{"compound": "triclinic Lu16Bi15AuO48", "space_group": "P1, triclinic", "system": "NSP calculation", "method": "r2SCAN", "formation enthalpy [eV atom⁻¹]": -2.48}
{"compound": "tetragonal CaLa5S8", "space_group": "I-4, tetragonal", "method": "r2SCAN+rVV10", "formation enthalpy [eV atom⁻¹]": -2.51}
{"compound": "monoclinic Mn4FeGa", "space_group": "C2/m, monoclinic", "method": "PBEsol", "formation enthalpy [eV atom⁻¹]": -0.01}
{"compound": "orthorhombic Y3ThBi4", "space_group": "Cmmm, orthorhombic", "method": "r2SCAN+rVV10", "formation enthalpy [eV atom⁻¹]": -1.05}
{"compound": "trigonal Bi2InO6", "space_group": "P321, trigonal", "method": "r2SCAN+rVV10", "formation enthalpy [eV atom⁻¹]": -1.25}
{"compound": "rhombohedral K2Na5", "space_group": "R-3m, rhombohedral", "method": "r2SCAN", "formation enthalpy [eV atom⁻¹]": 0.01}
{"compound": "BaSn2P2", "space_group": "R-3m", "method": "r2SCAN", "formation enthalpy [eV atom⁻¹]": -0.59}
{"compound": "orthorhombic La2Zr3Ge4", "space_group": "Pnma, orthorhombic", "method": "r2SCAN", "formation enthalpy [eV atom⁻¹]": -0.93}
{"compound": "ScSeS", "space_group": "P-1", "method": "r2SCAN", "formation enthalpy [eV atom⁻¹]": -1.70}
{"compound": "tetragonal BiAlTeCl4", "space_group": "I-4, tetragonal", "method": "r2SCAN", "formation enthalpy [eV atom⁻¹]": -1.32}
{"compound": "TaNb2C3", "space_group": "C2/m", "method": "PBEsol", "formation enthalpy [eV atom⁻¹]": -0.64}
{"compound": "Ca2LaIr", "space_group": "Pnma", "method": "r2SCAN+rVV10", "formation enthalpy [eV atom⁻¹]": -0.38}
{"compound": "triclinic CaAs2P", "space_group": "P-1, triclinic", "method": "r2SCAN", "formation enthalpy [eV atom⁻¹]": -0.70}
{"compound": "Ca2LuSbO6", "space_group": "R-3", "method": "r2SCAN", "formation enthalpy [eV atom⁻¹]": -2.93}
{"compound": "monoclinic MgIrO4", "space_group": "P2/c, monoclinic", "method": "HSE06", "formation enthalpy [eV atom⁻¹]": -1.24}
{"compound": "monoclinic La4YTe7", "space_group": "C2/m, monoclinic", "method": "r2SCAN+rVV10", "formation enthalpy [eV atom⁻¹]": -1.81}
{"compound": "Sr3Lu4O9", "space_group": "R3", "method": "r2SCAN+rVV10", "formation enthalpy [eV atom⁻¹]": -3.56}
{"compound": "orthorhombic La3VO6", "space_group": "Cmc21, orthorhombic", "method": "r2SCAN", "formation enthalpy [eV atom⁻¹]": -3.42}
{"compound": "tetragonal Th2Cu2Sn", "space_group": "P4/mbm, tetragonal", "method": "r2SCAN", "formation enthalpy [eV atom⁻¹]": -0.38}
{"compound": "3R-GaSe", "method": "vdW-DF3-opt2", "formation enthalpy [eV atom⁻¹]": -0.56, "measured": "GaSe (P-6m2): formation enthalpy -159 kJ/mol (298 K)"}
{"compound": "orthorhombic CsCuSe4", "space_group": "P212121, orthorhombic", "method": "r2SCAN+rVV10", "formation enthalpy [eV atom⁻¹]": -0.51}
{"compound": "orthorhombic Ni3Ir", "space_group": "Pnma, orthorhombic", "method": "r2SCAN", "formation enthalpy [eV atom⁻¹]": 0.00}
{"compound": "Gd2(CN2)NI", "space_group": "Cmmm", "method": "r2SCAN", "formation enthalpy [eV atom⁻¹]": -1.32}
{"compound": "orthorhombic ordered Hf0.0625Zr1.9375Ga", "space_group": "Fmm2, orthorhombic", "method": "r2SCAN", "formation enthalpy [eV atom⁻¹]": -0.53}
{"compound": "Co2Ni7", "space_group": "P-31m", "method": "r2SCAN", "formation enthalpy [eV atom⁻¹]": 0.00}
{"compound": "orthorhombic Cr2Nb3O12", "space_group": "P21212, orthorhombic", "method": "r2SCAN", "formation enthalpy [eV atom⁻¹]": -2.34}
{"compound": "monoclinic Sn7MoO16", "space_group": "C2, monoclinic", "method": "PBEsol", "formation enthalpy [eV atom⁻¹]": -1.71}
{"compound": "triclinic Ca16Sn15PO48", "space_group": "P-1, triclinic", "method": "r2SCANh", "formation enthalpy [eV atom⁻¹]": -2.47}
{"compound": "tetragonal BiAl2S4", "space_group": "P4/nnc, tetragonal", "method": "r2SCAN+rVV10", "formation enthalpy [eV atom⁻¹]": -1.03}
{"compound": "tetragonal CsCd4As3", "space_group": "P4/mmm, tetragonal", "method": "r2SCAN", "formation enthalpy [eV atom⁻¹]": -0.37}
{"compound": "orthorhombic Pr6Zn5", "space_group": "Immm, orthorhombic", "method": "r2SCAN", "formation enthalpy [eV atom⁻¹]": -0.25}
{"compound": "trigonal Sr3YMg8(PO4)8", "space_group": "P3, trigonal", "method": "PBE0", "formation enthalpy [eV atom⁻¹]": -2.81}